Computed values

Task: estimate the PBEsol result for BN: monolayer hexagonal BN with 2 N removed, structure bec736.
Answer: energy from the start 0.00 eV

Q: What does PBEsol give for Tm₂TeS₂ [Immm, #71]?
A: The energy to lift an f electron into the empty bands, in the Hubbard-I limit is 6.0 eV.

Task: estimate the r2SCAN result for the bismuth gold tungsten oxide BiAuW₂O₈ [C2/c, #15].
Answer: density 8.88 g/cm³, energy above competing phases 88 meV/atom and cohesive energy 5.47 eV/atom

Task: estimate the r2SCAN result for SiS₂ [I2₁2₁2₁, #24].
Answer: volume 21.6 Å³ per atom
In experiments on SiS2 (I-42d), the volume is 21.34 Å³/atom (diffraction).

Q: What does r2SCAN give for the Ti-Nb-Pt compound TiNbPt₆ [P6̄m2, #187] (without spin polarization)?
A: The density is 17.70 g/cm³, the cohesive energy is 6.45 eV/atom and the states at Fermi level is 0.777 per eV per atom.

Q: What does r²SCAN+rVV10 give for BeInF3 [Pca21]?
A: The volume is 14.6 Å³ per atom.

Task: estimate the PBE result for the Pa₃O₄N₂Cl (0001) surface [R3̄m, #166].
Answer: surface energy 0.30 J/m²

Q: What does PBE give for the Ba-Th-Ir compound BaTh₃Ir₄ [Pmmn, #59]?
A: The magnetic moment is 0.00 μB per atom.

Q: What does r2SCAN give for the cesium nickel copper arsenide Cs₂NiCuAs₂ [Pmc2₁, #26]?
A: The formation energy is -0.41 eV per atom.

Q: What does r2SCAN give for Ta₂N₃F [C2/m, #12]?
A: The formation energy is -1.66 eV per atom.

Task: estimate the r²SCAN+rVV10 result for C15 NaPt2 [Fd-3m].
Answer: density 13.14 g/cm³, energy above competing phases -178 meV/atom, cohesive energy 4.84 eV/atom and states at Fermi level 0.34 per eV per atom

Q: What does r2SCAN give for SiO2: α-quartz with 2 C and 1 N added, and 2 O removed, in charge state +1, structure 73b4ea?
A: The energy from the start is -1.34 eV.